[EAM (force field)] NiAl (space group C2/m), -1% biaxial strain in the (010) plane: volume = 12.1 Å³/atom [experiment: unstrained NiAl (Pm-3m): volume 11.96 Å³/atom (diffraction)]
[DFT-PBE] RuNiCu (space group No. 42), under an applied pressure of 15 GPa: lattice parameter along the a axis = 2.698 Å, length of lattice vector b = 4.191 Å, unit cell dimension c = 12.51 Å, mass density = 10.48 g/cc, mean distance to the closest neighbouring atom = 2.427 Å, distance from ruthenium to the closest atom in its first coordination shell = 2.480 Å
[DFT-PBEsol] Sn7C (space group No. 215): volume = 29.3 Å³/atom
[revTPSS] Pd2GeSi (space group P4/mmm), at 8 GPa (remark: doubtful): mean Fermi velocity ⟨vF⟩ = 7.816 10⁵ m/s
[PBE0@PBE] SnGe5N8 (space group No. 6), +2.4% (001) biaxial strain: calculated direct gap Eg,dir = 3.491 eV
[DFT (LDA)] SrPbTi2O6 (space group No. 25), applied [001]–[100] shear of +3% (remark: doubtful): effective mass of electrons = 0.70 mₑ
[PET-MAD-S 1.6 (machine-learned potential)] NbMo3N4 (space group No. 187), ordered P-6m2 structure with 6% unlike-atom pairs: volume = 10.2 Å³/atom
[SevenNet-l3i5 (machine-learned potential)] CoZn5O6 (space group No. 156): elastic stiffness c44 = 32.48 GPa, Poisson's ratio from the Hill-averaged bulk and shear moduli = 0.372, speed of sound (longitudinal, polycrystalline) = 5.739 km/s, isotropic aggregate VS = 2.587 km/s, Debye temperature from elastic constants = 375.2 K
[DFT-PBEsol] Bi2SSeTe, sheet (remark: doubtful): electron affinity = 4.68 eV
[DFT (LDA)] TiVP2S6, sheet, biaxially strained in plane by -0.8%: total magnetic moment per atom = 0.10 μ_B/atom
[DFT (LDA)] Ge2TeSe (space group No. 26): effective mass of electrons = 0.18 mₑ
[DFT-r2SCAN] chalcopyrite silver indium disulfide (space group No. 122), -1% (110) biaxial strain: lowest q = 0 optical phonon frequency ν_opt (minus sign if imaginary) = 29.70 cm⁻¹